Calculations on InCd2PO2 [I4/mmm, #139] with PBEsol yield a ΔH_f of -0.51 eV atom⁻¹.

Calculations on MoW2O9 [Cmmm, #65] with PET-MAD-S 1.6 (machine-learned potential) yield a cell volume per atom of 14.9 Å^3/atom.

Calculations on HgK4P2 [R-3m, #166] with PBE (remark: doubtful) yield a total (electronic + ionic) dielectric constant of 8.7.

Calculations on AlGa6P4As3 [R3m, #160] with MACE-MPA-0 (machine-learned potential) yield a ΔH_f of -0.42 eV atom⁻¹.

Calculations on LiBiO3 (lithium bismuthate) [R-3c, #167] with PBEsol yield a m_e* of 0.54 m₀.

Calculations on Cu2GaScO4 [P-3m1] with MACE-MPA-0 (machine-learned potential) (remark: without LO-TO splitting) yield a maximum zone-center phonon frequency (no LO-TO splitting) of 680 cm-1.

Calculations on ordered Sc0.5In0.5N [P4/mmm, #123] (under uniaxial strain of +1.5% in the [001] direction) with optB88-vdW yield a cell volume per atom of 12.5 Å^3/atom.

Calculations on Sc2GaAlO6 [P-6m2] (-1.2% biaxial strain in the (0001) plane) with PBEsol yield a m_e* of 0.56 m₀.

Calculations on PbMn2Sb3O8 [Ama2, #40] with r2SCAN yield a maximum local spin moment of 4.480 μB.

Calculations on MoTa4S8 [P-3m1, #164] (under uniaxial strain of +1.5% in the [0001] direction) with PBE+D3(BJ) yield a strain averaged over the two transverse directions of -0.063 %.

With r2SCAN, we obtain for VTi2HfSi4 [Pmm2, #25] (at a pressure of 8 GPa) a cell volume per atom of 14.4 Å^3/atom.

With PBE+D3(BJ), we obtain for Sb2Te3 (antimony telluride) [R-3m, #166] ((0001) biaxial strain, ε = -1%) a lowest zone-center optical phonon frequency (negative if imaginary) of 51.90 cm-1.

With PBEsol, we obtain for ordered Sn0.25Ge0.75 [P-6m2, #187] a cell volume per atom of 25.7 Å^3/atom.

Calculations on FeCdSr2O4 [I4/mmm, #139] with PET-OMat-S (machine-learned potential) yield a cell volume per atom of 15.1 Å^3/atom.

With r2SCAN, we obtain for CoNi2Pd [P3m1] a near-Fermi-level density of states (DOS, window half-width ≈ 0.2 eV) of 1.225 states/eV per atom, a ⟨v_F⟩ of 2.840 10⁵ m/s, a spin polarization near the Fermi level of -77.03 % and a maximum local spin moment of 2.034 μB.

With MACE-MPA-0 (machine-learned potential), we obtain for NbTi2N3 [C2/m, #12] ((001) biaxial strain, ε = -2%) a cell volume per atom of 9.8 Å^3/atom.

With PBEsol, we obtain for PtLi8O6 [R-3, #148] a lattice parameter along the a axis of 5.405 angstrom, a lattice constant c of 14.93 angstrom, a mass density of 4.570 g/cm³, a mean nearest-neighbour (NN) spacing of 1.915 angstrom, a shortest O–X distance (X in the first shell) of 1.873 angstrom and a first-shell O bond distance (max.) of 2.338 angstrom. Experimentally, it has a = 5.415, c = 15.014 Å (X-ray diffraction).

With LDA+SOC, we obtain for Pt3W [I4/mmm, #139] a near-Fermi-level density of states (DOS, window half-width ≈ 0.2 eV) of 0.745 states/eV per atom and a ⟨v_F⟩ of 3.768 10⁵ m/s.

Calculations on Al3PtCoRh [P4mm, #99] with PBE yield a cell volume per atom of 13.3 Å^3/atom.

With PBEsol, we obtain for RbO3Cl [P2_1/m, #11] (in the KO3Cl lattice) a total (electronic + ionic) dielectric constant of 4.3.

Calculations on AlNb3C2 [P6_3/mmc, #194] ((0001) biaxial strain, ε = +1%) with r2SCAN yield an out-of-plane strain normal to (0001) of -0.719 %.

Calculations on ordered Hf0.5Ti0.5OS [Cmmm, #65] (at a pressure of 16 GPa) with HSE03 yield a calculated energy gap of 0.00 eV.

With MACE-MPA-0 (machine-learned potential), we obtain for CO2 (carbon dioxide) [P3_121, #152] a cell volume per atom of 7.4 Å^3/atom. In experiments on CO2 (Pa-3), the volume is 14.82 Å³/atom (150 K, diffraction).

With HSE06@PBE, we obtain for LiAgTa2O6 [R32] (-1.5% biaxial strain in the (0001) plane) a calculated energy gap of 3.87 eV.